First-principles data

Formula  Space group  Case  Method  Remark  Result  expt.
Lu2Sr2O5  #11  -  r2SCAN  -  volume 15 Å³ per atom  -
TiK2S3  #63  -  r2SCAN  -  net spin moment 0.0 μB/atom  -
PbHgNa2  #216  -  r2SCAN  -  computed energy gap 0.0 eV  -
LiCu2TaSe4  P-42m  -  r2SCAN  -  net spin moment 0.0 μB/atom  -
I6BrCl  P1  -  HSE06+D3  -  computed smallest direct band-gap energy E_g,dir 1.90 eV; ρ 4.73 g/cm3  -
TcVCl6  #157  -  r2SCAN+rVV10  -  formation enthalpy -1.4 eV per atom  -
Mo3BaO3N2  #115  -  r2SCAN  -  incompressibility 229 GPa  -
CoAuSe2Br4  Fdd2  gap: HSE06, wavelength: 589, thickness: 500  r2SCAN+rVV10 with independent particles and HSE06's gap, where absorption reaches 1 per μm  by direct transitions alone, 0.11 eV above the indirect gap  photon energy at which the absorption coefficient reaches 1 μm⁻¹ 1.41 eV  -
Fe3MnTa2  #194  -  r2SCAN with spin-orbit coupling, self-consistent  -  magnetic anisotropy constant K (r²SCAN, self-consistent) -7.62 MJ/m³; E_MCA per magnetic atom (self-consistent r2SCAN+SOC) -0.963 meV  -
hexagonal GaTe  #194  -  r2SCAN+D4  -  volume 31 Å³ per atom  GaTe (C2/m): volume = 29.94 Å³/atom (diffraction)
InLuRb2Br6  #7  -  DD-r2SCANH with spin-orbit coupling  -  computed energy gap 5.5 eV  -
ScPaC2  #141  -  r2SCAN  -  volume 15 Å³ per atom  -
Ca3B2N4  #71  -  r2SCANh  -  computed energy gap 2.5 eV  -
Cs3Mn5O12  Pm  -  r2SCAN+U  -  ρ 3.72 g/cm3  -
InYLi2O4  #119  -  r2SCAN  -  formation enthalpy -2.5 eV per atom  -
VCrZnO5  #15  -  r2SCAN+U  -  ρ 4.34 g/cm3  -
TcLaKO4  #129  -  r2SCAN  -  volume 15 Å³ per atom  -
GaCoCaSi  #63  -  r2SCAN  -  formation enthalpy -0.5 eV per atom  -
TcV2O7  #65  -  r2SCAN+U  -  computed energy gap 0.5 eV  -
Si2O7S  #5  -  r2SCAN0  -  volume 15 Å³ per atom  -
Mn4NF5  #1  -  r2SCAN+U  -  net spin moment 0.0 μB/atom  -
AlNaSi3O8  #3  -  r2SCAN  -  ρ 2.39 g/cm3; cohesive energy per atom 6.15 eV per atom  AlNaSi3O8 (albite, P-1): density = 2.63 g/cm³ (specific gravity)
SCl7I  #8  -  r2SCAN+D4  -  volume 30 Å³ per atom  -
LaNbReO6  C2/m  -  r2SCAN  -  volume 14 Å³ per atom  -
Ba2UHfO6  Fm-3m  -  r2SCAN  -  formation enthalpy -3.5 eV per atom  -
PtCs4CN2  #12  no spin  r2SCAN  -  formation enthalpy -0.4 eV per atom  -
Au2IBr  #67  -  r2SCAN+rVV10  -  volume 30 Å³ per atom  -
orthorhombic KClO4  -  -  HSE06  -  computed smallest direct band-gap energy E_g,dir 7.94 eV; ρ 2.42 g/cm3; formation energy ΔE_cp relative to the most competing phases 69 meV per atom  band gap = 6.0 eV (approximate value), density = 2520 kg/m³ (298 K)
TiMgB2H2  #160  -  PBE  -  incompressibility 144 GPa  -
NaCo2S2  I4/mmm  -  r2SCAN  -  volume 17 Å³ per atom  -
GeWO3  #12  -  r2SCAN+rVV10  -  ρ 7.50 g/cm3; cohesive energy per atom 5.93 eV per atom; density of states at the Fermi level 0.083 per eV per atom  -
VNiF8  #2  -  r2SCAN+U  -  formation enthalpy -2.4 eV per atom  -